Calculated properties

| formula | symmetry | method | average volume per atom [Å^3/atom] | experiment |
|---|---|---|---|---|
| monoclinic Hg2Mg2SeTe3 | Pm, No. 6 | PET-OMAD-S (machine-learned potential) | 32 | - |
| hcp Al | P63/mmc, No. 194 | PBEsol | 16 | Al (Fm-3m): volume 16.41 Å³/atom (diffraction) |
| tetragonal Ni12PtCoMn2 | I4/mmm, No. 139 | r2SCAN | 11 | - |
| orthorhombic CuPtCo2 | Pmmm, No. 47 | PET-OMat-S (machine-learned potential) | 12 | - |
| monoclinic TiHf2N3 | C2/m, No. 12 | PBEsol | 11 | - |
| ReVS3Te | Pmn21 | PBE+D3(BJ) | 18 | - |
| orthorhombic PdAgLiH2 | Cmcm, No. 63 | r2SCAN | 11 | - |
| cubic Pb3SnSe4 | Pm-3m, No. 221 | PET-MAD-S 1.6 (machine-learned potential) | 29 | - |
| trigonal ZnCdMg2O4 | P3m1, No. 156 | PBE | 13 | - |
| cubic Ag3Pt | Pm-3m, No. 221 | MACE-MPA-0 (machine-learned potential) | 17 | - |
| monoclinic Al2GaB3As6 | Cm, No. 8 | PBE | 18 | - |
| monoclinic SnSiO4 | P21/c, No. 14 | PET-MAD-S 1.6 (machine-learned potential) | 10 | - |
| monoclinic HgSb4 | P21/c, No. 14 | PBE | 34 | - |
| monoclinic Sn3SiGe2O12 | P2, No. 3 | r2SCAN | 16 | - |
| orthorhombic TiWO4 | Imm2, No. 44 | PET-OMat-S (machine-learned potential) | 19 | - |
| monoclinic ZrHfSc2Y2O10 | Cm, No. 8 | PBE | 15 | - |